Simulation summary

At the r2SCANh level, orthorhombic N₈Si₅Sr₂ (Pmn2₁) shows a calculated electronic band gap of 4.45 eV. Measurements on it find an optical gap of 4.68 eV (at an unstated temperature, by diffuse reflection, on a powder). According to HSE, rhombohedral ordered Cd₀.₂₅Zn₀.₇₅Te (R3m) has a calculated electronic band gap of 1.88 eV.